AlInAs2 in F-43m by DFT-PBEsol → V/N 25.4 A^3/atom
Cr2Cs2Sb2O7 in C2/m by PBE+U → ΔEf -1.89 eV/atom
Pt3Co3Fe2 in P-4m2, (001) biaxial strain, ε∥ = +1.6%, ε⊥ = 0 by DFT-PBE → average nearest-neighbor distance 2.632 Å, min. Fe–1NN distance 2.613 Å, longest Fe bond length in the first coordination shell 2.726 Å
thallium gallium telluride (TlGaTe2) in P-6m2 by PBE+D3(BJ) → V/N 33.1 A^3/atom [observed: TlGaTe2 (I4/mcm): volume = 30.48 Å³/atom (diffraction)]